Calculations on MgSn2P2 in R-3m with hybrid DFT (HSE06) yield an average DOS within approximately ±0.2 eV of the Fermi level of 0.253 states/eV per atom.
With PET-OMat-S (machine-learned potential), we obtain for BaPd2In5 in Immm (remark: without LO-TO splitting) a highest-frequency Γ mode without LO–TO splitting of 212 cm^-1.
Calculations on WMn2AlB4 in Pmmm with hybrid DFT (HSE06) (remark: doubtful) yield a lowest ω_opt(Γ) (< 0 if imaginary) of 118.5 cm^-1.
With mTASK, we obtain for HgTlN3O6 in R3 a conduction-band effective mass of 0.40 m_0.
Calculations on NiPtPdSi3 in P4mm (at 20 GPa) with rev-vdW-DF2 yield an average DOS within approximately ±0.2 eV of the Fermi level of 0.267 states/eV per atom.
With MACE-MPA-0 (machine-learned potential), we obtain for YAlTa2O8 in I-4 an atomic volume of 11.1 Å3/atom.
With r2SCAN+D3(BJ), we obtain for C2N2S3 in Pnma (at 8 GPa) an atomic volume of 14.4 Å3/atom. When C2N2S3 (Pnma) at ambient pressure is measured, the volume is 20.20 Å³/atom (diffraction).
With hybrid DFT (HSE06), we obtain for okayamalite (Ca2B2SiO7) (-1% strain applied along the [100] axis) a theoretical VBM–CBM gap of 7.74 eV.
With DFT (r2SCAN), we obtain for CsIBr6 in P-1 (initial structure: P-1) a formation energy from the elements of -0.76 eV per atom.
With DFT (PBEsol), we obtain for ordered Ta0.5Nb0.5C in C2/m (chemically ordered, R-3m) an atomic volume of 11.0 Å3/atom.
Calculations on La2YBiTe2 in Imm2 (+2.4% strain applied along the [001] axis) with HSE12 yield an atomic volume of 33.2 Å3/atom.
Calculations on LaPd2SbAs in P4/nmm with r2SCAN+SOC yield an average DOS within approximately ±0.2 eV of the Fermi level of 0.321 states/eV per atom.